First-principles data

With MACE-MPA-0 (machine-learned potential), we obtain for the (11-20) face of In<sub>2</sub>PSb in #166 (7.9 Å film) a surface energy of 0.31 J/m².
With DFT-PBEsol, we obtain for the (11-20) face of InAlSb<sub>2</sub> in #160 (6.7 Å film) an electron affinity of 4.74 eV.
With MACE-MPA-0 (machine-learned potential), we obtain for Nb<sub>6</sub>CdIn in #200 (remark: doubtful: the cell and its end members may not have kept one structure) an energy of mixing from Nb3In and Nb3Cd in the Pm-3n structure of -1.736 meV/atom.
Experiment gives GeSe (Pnma) a band gap of 1.0 eV (single crystal, optical absorption). Calculations on α-GeSe in Pnma with HSE06@PBE yield a calculated band gap of 1.15 eV.
In the lab, Cu2O (Pn-3m) shows an electron affinity of 3.1 eV (approximate value). With DFT (LDA), we obtain for the (111) face of cuprite (Cu<sub>2</sub>O) (7.3 Å film) an electron affinity of 4.69 eV.
Calculations on In<sub>2</sub>AlBP<sub>4</sub> in #8 with DFT-r2SCAN yield a shear modulus (Hill average) of 45.11 GPa, a Young's modulus (Hill average) of 114.7 GPa, a Poisson's ratio (Hill average) of 0.271, a Vickers hardness (empirical estimate) of 6.812 GPa, a longitudinal speed of sound in a polycrystal of 6.017 km/s and a transverse speed of sound in a polycrystal of 3.373 km/s.
In experiments on undoped BaZr0.5Sn0.5O3 (alloy, Pm-3m), the band gap is 4.2 eV (UV-vis diffuse reflectance at room temperature). With HSE06+D3(BJ), we obtain for Cl substituting for O (next to 1 Sn and 1 Zr) in Ba2ZrSnO6 in P4/mmm (1 in 24) a calculated widest gap near the Fermi level of 4.029 eV and a calculated gap between filled and empty levels of 0.000 eV.
With DFT-PBEsol, we obtain for the (10-10) face of PtFe in #166 (6.3 Å film) a work function of 5.04 eV.
With DFT (LDA), we obtain for the (10-11) face of D019 Mg<sub>3</sub>Cd (7.4 Å film) a surface energy of 0.83 J/m².
Calculations on a neutral vacant Sn site (Vac<sub>Sn</sub>) (site 2 of 2) in Au<sub>3</sub>Ag<sub>3</sub>Sn<sub>2</sub> in #187 (24-atom cell) with DFT-PBE (remark: doubtful) yield a density of states within about 0.4 eV of the Fermi level of 0.274 states/eV per atom.
With SevenNet-l3i5 (machine-learned potential), we obtain for ScHf<sub>3</sub>ZrAlN<sub>2</sub> in #156 a shear modulus (Hill average) of 49.12 GPa, a Young's modulus (Hill average) of 130.5 GPa, a highest zone-centre vibration of the computed cell of 445.2 cm⁻¹ and an energy of mixing from ScHf4AlN2 and ScZr4AlN2 in the P-6m2 structure of -7.365 meV/atom.
Calculations on the (110) surface of ZrWTe8 in P422 (13.7 Å film) with DFT-PBEsol yield a density of states within about 0.2 eV of the Fermi level of 0.355 states/eV per atom.
With MACE-MPA-0 (machine-learned potential), we obtain for CaZn<sub>4</sub>Cu in #65 a shear modulus (Hill average) of 33.92 GPa, a Young's modulus (Hill average) of 85.92 GPa, a highest zone-centre vibration of the computed cell of 195.4 cm⁻¹, an energy of mixing from CaCu5 and CaZn5 in the P6/mmm structure of -21.69 meV/atom, a Poisson's ratio (Hill average) of 0.267 and a longitudinal speed of sound in a polycrystal of 4.268 km/s.
With DFT-PBE, we obtain for As substituting for Si (site 3 of 4) in SnGe2Si2 in Cm (1 in 12) a calculated gap between filled and empty levels of 0.000 eV.
Calculations on a thin (001)-oriented layer of TeO<sub>2</sub> (about 9 Å thick, with Si for the outermost Te) with HSE06@PBE yield an ionization energy of 7.62 eV.
Calculations on the (10-10) face of Ga<sub>5</sub>AlN<sub>6</sub> in #157 (14.3 Å film) with HSE06@PBE yield an ionization energy of 6.75 eV.
Calculations on a neutral Ni-on-C antisite in CaHfNi2C2 in P-4m2 (24-atom cell) with DFT-r2SCAN yield a density of states within about 0.4 eV of the Fermi level of 0.515 states/eV per atom.
Calculations on the (11-20) face of Ga<sub>2</sub>Al<sub>3</sub>As<sub>5</sub> in #8 (4.0 Å film) with DFT-HSE06 yield a calculated smallest direct gap of 2.692 eV.
Calculations on Fe_{W} in a sheet of VWS2Se2 (doped with 25% iron) with revPBE (remark: doubtful) yield a density of states within about 0.4 eV of the Fermi level of 0.320 states/eV per atom.
Calculations on the (11-20) face of Cu<sub>2</sub>InAlSe<sub>4</sub> in #164 (3.9 Å film) with DFT-PBE yield an electron affinity of 3.81 eV.
With RPBE, we obtain for Se-site P (P<sub>Se</sub>) (site 2 of 4) in Al<sub>2</sub>Se<sub>3</sub> in #146 (1 in 24) (remark: doubtful: it includes the strain energy of another functional's geometry) a substitution energy of 0.75 eV.
With DFT-PBE, we obtain for the (11-20) face of MgPb<sub>3</sub> in #187 (5.3 Å film) a mean distance to the nearest neighbour of 3.179 Å, a distance between the film's outermost nuclei of 3.242 Å and a shortest distance between two atoms of 3.085 Å.
Calculations on CdHgS<sub>2</sub> in #156 with DFT-r2SCAN yield a calculated widest gap near the Fermi level of 0.606 eV and a calculated gap between filled and empty levels of 0.606 eV.
With PBE+D3(BJ), we obtain for a 2D form of Ga<sub>2</sub>SeS in #156 (1 layer) (remark: doubtful) an ionization energy of 6.21 eV.